DFT results

CoZrP2 in P4/nmm, +1% uniaxial strain along [001] | GGA-PBE | density of states within about 0.2 eV of the Fermi level 0.625 states/eV per atom | energy relative to the unstrained cell 0.859 meV/atom | uniaxial stress, positive in tension 2.101 GPa
PbFCl-type BaFI | PBE0 | computed band gap 5.6 eV
rock-salt AgCl in Fm-3m, on the lattice of AgBr | PET-MAD-S 1.6 (machine-learned potential) (remark: without LO-TO splitting) | highest zone-center phonon 62 cm-1 [experiment: unstrained AgCl (Fm-3m): highest zone-centre phonon 119 cm⁻¹ (25 K, far-infrared reflection)]
CdSnGe2O7 in C2 | HSE06@PBE | computed band gap 3.6 eV
SrPbZr2O6 in P4/mmm, on the lattice of SrPbTi2O6 | GGA-PBEsol (remark: doubtful) | hole mass (harmonic mean over directions) 0.665 m_e
Li2WO4 (dilithium tungstate) in Fd-3m, +2.4% biaxial strain in the (001) plane, other dimensions held | HSE06@PBE | computed smallest direct gap 6.508 eV
Ba3SrTaNbS9 in P3m1 | MACE-MPA-0 (machine-learned potential) | volume 28 Å³/atom
CuIn in Pm-3m | PET-MAD-S 1.6 (machine-learned potential) | volume 17 Å³/atom
β-trisilicon tetranitride, +2.4% uniaxial strain along [1-100] | GGA-PBEsol | volume 11 Å³/atom [experiment: unstrained Si3N4 (P63/m): volume 10.39 Å³/atom (150 K, diffraction)]
ordered Mg0.5Zn0.5O in P4/mmm | GGA-PBEsol | density 5.283 g/cm³ | mean distance to the nearest neighbour 2.119 Å
8H-carborundum in P6_3mc, +1% uniaxial strain along [1-100], other dimensions held | GFN1-xTB (tight binding) | energy relative to the unstrained cell 1.389 meV/atom | uniaxial stress, positive in tension 3.920 GPa
alpha-HGaO2, +1.5% uniaxial strain along [010], other dimensions held | HSE06@PBE | computed smallest direct gap 5.173 eV [experiment: HGaO2 (Pnma): band gap 5.27 eV (film)]